DFT results

trigonal Al₂PSb [P3m1], -1.5% uniaxial strain parallel to [11-20] by PBEsol+D3 => volume 24.4 Å³ per atom
trigonal MoSiC₂ [P3m1] by PET-MAD-S 1.6 (machine-learned potential) => shear modulus (Hill average) 83.38 GPa, Young's modulus (Hill average) 221.5 GPa, elastic constant C11 345.1 GPa, elastic constant C12 126.3 GPa, elastic constant C13 135.5 GPa, elastic constant C33 471.6 GPa
trigonal GeSi₇C₈ [P3m1] by r2SCAN meta-GGA => lowest optical phonon at the zone centre (negative if imaginary) 99.98 cm⁻¹, mean electronic relative permittivity 6.731, long-wavelength refractive index (mean over directions) 2.594, birefringence (extraordinary less ordinary index) 0.054
TiPtNi2Si4 [Pm] by r2SCAN meta-GGA => density of states within about 0.2 eV of the Fermi level 0.301 states/eV per atom
orthorhombic Sr₂InVS₆ [Pmm2], at p = 8 GPa by DFT (PBEsol) => volume 20.9 Å³ per atom
trigonal In₃NPAs [P3m1] by DFT (PBEsol) => computed band gap 0.00 eV
IrAsI, nanosheet, -3% in-plane biaxial strain by DFT (PBE) (remark: doubtful) => work function 4.44 eV
WVO4 [Pmn21], -1.5% biaxial strain in the (010) plane by DFT (PBE) => volume 10.7 Å³ per atom
tetragonal LaB₁₂Pb [P4/mmm] by DFT (PBEsol) => volume 10.3 Å³ per atom
monoclinic Cu₄In₃GaO₈ [P2/m], +3% uniaxial strain parallel to [100] by DFT (PBEsol) => lattice constant a 5.762 Å, lattice constant b 3.194 Å, lattice constant c 11.45 Å, density 6.275 g/cm³, mean distance to the nearest neighbour 1.904 Å, shortest distance from Ga to its first shell of neighbours 2.036 Å
TaWS4, sheet, +4.5% uniaxial strain along a shortest lattice vector by PW91 => density of states within about 0.2 eV of the Fermi level 0.390 states/eV per atom
tetragonal RuCoAs [P4/nmm] by DFT (PBE) (remark: doubtful: it includes the strain energy of another functional's geometry) => formation energy 0.04 eV per atom
trigonal SnGeSe₄ [P-3m1], (0001) biaxial strain, ε = +1% by r²SCAN+D3(BJ) => lattice constant a 3.750 Å, lattice constant c 12.23 Å, density 5.655 g/cm³, mean distance to the nearest neighbour 2.649 Å, shortest distance from Se to its first shell of neighbours 2.606 Å, longest distance from Se to its first shell of neighbours 2.692 Å
monoclinic TiSi₂O₆ [C2], (001) biaxial strain, ε = -1.5% by DFT (PBE) => longest distance from Ti to its first shell of neighbours 1.814 Å, strain normal to the (001) plane 0.335 %
orthorhombic Pb₂SSe [Amm2] by DFT-LDA => computed band gap 0.72 eV; vs experiment: PbS0.5Se0.5 (alloy, Fm-3m): band gap = 0.33 eV (300 K)
cubic Ba₂ZrTiO₆ [Fm-3m] by r²SCAN0 => computed band gap 4.96 eV; vs experiment: Ba2ZrTiO6 (alloy, Pm-3m): band gap = 3.3 eV (diffuse reflectance)